DFT results

Compound; System; experimental value; Theory; Theoretical band gap [eV]
WC-type molybdenum monophosphide; +2.4% biaxial strain in (0001), no Poisson relaxation; unstrained MoP (P-6m2): band gap 0 eV (a metal, no gap); DFT-PBE; 0.00
cadmium(II) telluride; -2.4% axial strain in the [110] direction; unstrained CdTe (F-43m): band gap 1.44 eV (298 K); PBE0; 1.88